Calculations on Ag2 P1 Sb1 Sr2 (space group #187) (P = 1.5 GPa) with hybrid DFT (HSE06) yield a calculated electronic band gap of 0.38 eV. With DFT (r2SCAN), we obtain for Ba1 Fe1 O8 S2 (space group #164) (-1.5% uniaxial deformation along [0001]) a cell volume per atom of 14.3 Å³ per atom. With r2SCAN+rVV10, we obtain for C$_2$H$_{12}$Ga$_2$N$_2$ (space group #14) (shear strain of +2.25% between the [001] and [010] directions) a conduction-band effective mass of 1.02 m_e. Calculations on EuPt4Ag (space group F-43m) with LDA (VWN) (remark: not the ground state) yield a spin polarisation near the Fermi level of 58.29 % and a maximum atom-resolved spin moment of 6.484 μ_B. Calculations on Mo1 O2 (space group #205) with DFT-PBEsol yield a near-Fermi-level density of states (DOS, window half-width ≈ 0.4 eV) of 0.486 states/eV per atom, a spin polarisation near the Fermi level of 23.88 % and a maximum atom-resolved spin moment of 1.656 μ_B. With hybrid DFT (HSE06), we obtain for Ba1 S4 Sr1 Ti1 (space group #107) a calculated smallest valence-to-conduction band gap at the same k-point of 0.818 eV. Calculations on Fe3 Sn2 (space group #166) ((0001)-plane biaxial strain: +1.5%) with DFT (r2SCAN) yield a magnetization M of 1.40 μB/atom. In experiments on unstrained Fe3 Sn2 (R-3m), the net moment is 1.18 μB/atom (roughly, at 5 K). With DFT (LDA), we obtain for Cs2PdO2 (space group Immm) a calculated electronic band gap of 0.65 eV. Calculations on kyanite (Al2SiO5) (space group P-1) (+1% biaxial strain in the (001) plane) with PET-MAD-S 1.6 (machine-learned potential) (remark: doubtful: a label or description may not fit the structure that was computed) yield an E(ε) − E(0) of 2.121 meV atom⁻¹ and an avg. in-plane stress (+ = tension) of 3.612 GPa. With DFT (r2SCAN), we obtain for Co2 Ga1 Sc3 (space group #123) (without spin polarization) a near-Fermi-level density of states (DOS, window half-width ≈ 0.4 eV) of 0.569 states/eV per atom. Calculations on Ni2 Sc1 Y5 Zn4 (space group #12) (+3% biaxial strain parallel to (001), zero out-of-plane strain) with hybrid DFT (HSE06) yield a near-Fermi-level density of states (DOS, window half-width ≈ 0.4 eV) of 0.550 states/eV per atom, an E(ε) − E(0) of 17.90 meV atom⁻¹ and an avg. in-plane stress (+ = tension) of 4.247 GPa. Calculations on Ho2CN2O2 (space group P-3m1) (at 5 GPa) with CAM-B3LYP yield a calculated electronic band gap of 8.02 eV. Calculations on Ag1 Cu3 Mo2 Nb2 (space group #99) with SG4 yield a near-Fermi-level density of states (DOS, window half-width ≈ 0.2 eV) of 0.793 states/eV per atom. Calculations on Hf1 S6 Se2 Zr3 (space group #166) with DFT-PBEsol yield a ΔH$_f$ of -1.52 eV per atom. With DFT-PBEsol, we obtain for Y2SeH4 (space group R-3m) a cell volume per atom of 12.1 Å³ per atom. With MACE-MPA-0 (machine-learned potential), we obtain for F6 Li2 Sn1 (space group #150) ((10$\bar{1}$0)-plane biaxial strain: +1%) a cell volume per atom of 12.5 Å³ per atom. With PET-OMat-S (machine-learned potential), we obtain for Cu3Au-type PuPd$_3$ (remark: not the ground state) a cell volume per atom of 17.8 Å³ per atom. In the lab, it shows a volume of 17.17 Å³/atom (diffraction). Calculations on C$_5$H$_5$Br$_5$ (space group #14) (P = 8 GPa) with PBEsol0 yield a calculated electronic band gap of 5.23 eV. With DFT-PBEsol, we obtain for tetragonal BaTiO3 (space group P4mm) (remark: doubtful) a direction-averaged hole mass m$_h$ (harmonic mean) of 1.157 m_e. With HSE06+D3, we obtain for Mo2 O8 Zr1 (space group #164) a calculated electronic band gap of 4.74 eV. With SG4, we obtain for As3 Ga4 In3 Sb4 (space group #160) ((0001)-plane biaxial strain: +3.6%) a calculated electronic band gap of 0.00 eV. Calculations on Hf2 Pt3 Si4 (space group #164) with PET-OMat-S (machine-learned potential) yield a Hill shear modulus of 26.86 GPa, an E$_{VRH}$ of 75.50 GPa, a C11 of 168.6 GPa, a C12 of 100.7 GPa, a C13 of 120.7 GPa and a C33 of 187.2 GPa. Calculations on Cl6 K1 Na1 Sr2 (space group #146) with DFT (r2SCAN) yield a ΔH$_f$ of -2.53 eV per atom. Calculations on Al1 Mn5 Ti6 (space group #71) with SevenNet-0 (machine-learned potential) yield a cell volume per atom of 13.7 Å³ per atom.